## Sn$_2$SiGeC$_4$ (space group P$\bar{4}$m2, tetragonal)
revPBE results
calculated widest band gap in the vicinity of the Fermi level: 1.265 eV
calculated energy of the lowest unoccupied state relative to the highest occupied state: 1.265 eV

## CuPt-type InAlP$_2$, neutral antisite P on the Al sublattice, supercell of 28 atoms
HSE06@PBE results
calculated widest band gap in the vicinity of the Fermi level: 1.136 eV
calculated energy of the lowest unoccupied state relative to the highest occupied state: 1.136 eV
expt.: Al0.5In0.5P (alloy, F-43m): smallest direct gap = 2.69 eV (film, 5 K)

## In$_5$Ga$_3$N$_8$ (space group P$\bar{4}$, tetragonal), neutral antisite Ga on the In sublattice (site 1 of 4), supercell of 32 atoms
HSE06@PBE results
calculated widest band gap in the vicinity of the Fermi level: 1.028 eV
calculated energy of the lowest unoccupied state relative to the highest occupied state: 1.028 eV

## boron nitride (space group P$\bar{6}$m2, hexagonal)
r²SCAN+rVV10 results
calculated widest band gap in the vicinity of the Fermi level: 4.887 eV
calculated energy of the lowest unoccupied state relative to the highest occupied state: 4.887 eV
expt.: optical gap = 6.04 eV (deep-UV cryogenic micro-photoluminescence of the exciton)

## β-Si3N4 (space group P63/m), neutral N vacancy (site 1 of 2), 28-atom cell
hybrid DFT (HSE06) results
remark: doubtful
calculated widest band gap in the vicinity of the Fermi level: 2.987 eV
net μ$_{spin}$ per cell: 1 Bohr magnetons
expt.: undoped Si3N4 (amorphous): band gap = 5.0 eV (298 K)

## InGa$_2$AlSb$_4$ (space group Pmm2, orthorhombic)
PBE0 results
calculated widest band gap in the vicinity of the Fermi level: 1.533 eV
calculated energy of the lowest unoccupied state relative to the highest occupied state: 1.533 eV

## Cd$_2$Zn$_2$Se$_2$TeS (space group P3m1, trigonal)
PBE0@PBE results
calculated widest band gap in the vicinity of the Fermi level: 1.982 eV
calculated energy of the lowest unoccupied state relative to the highest occupied state: 1.982 eV

## wurtzite aluminum nitride (space group P6$_3$mc, hexagonal), O substituting for N, with 4.17% oxygen
DFT-PBEsol results
calculated widest band gap in the vicinity of the Fermi level: 3.804 eV
calculated energy of the lowest unoccupied state relative to the highest occupied state: 0.000 eV
expt.: undoped AlN (wurtzite, P63mc): band gap = 6.2 eV (298 K)

## InGaSeTe (space group R3m, rhombohedral), I substituting for Te, 1-in-7 replacement
PBE+D3(BJ) results
calculated widest band gap in the vicinity of the Fermi level: 0.312 eV
calculated energy of the lowest unoccupied state relative to the highest occupied state: 0.000 eV

## YGa$_2$N$_3$ (space group P3m1, trigonal)
r²SCAN+rVV10 results
calculated widest band gap in the vicinity of the Fermi level: 1.710 eV
calculated energy of the lowest unoccupied state relative to the highest occupied state: 1.710 eV

## chalcopyrite magnesium silicon nitride, neutral missing Mg atom, supercell of 32 atoms
DFT-PBE results
calculated widest band gap in the vicinity of the Fermi level: 2.610 eV
calculated energy of the lowest unoccupied state relative to the highest occupied state: 0.383 eV
expt.: undoped MgSiN2 (wurtzite-type superstructure, orthorhombic, Pna21): band gap = 5.6 eV (powder, X-ray absorption and emission spectroscopy)

## Mo$_2$STe$_3$ (space group P3m1, trigonal)
PBE0@PBE results
calculated widest band gap in the vicinity of the Fermi level: 1.359 eV
calculated energy of the lowest unoccupied state relative to the highest occupied state: 1.359 eV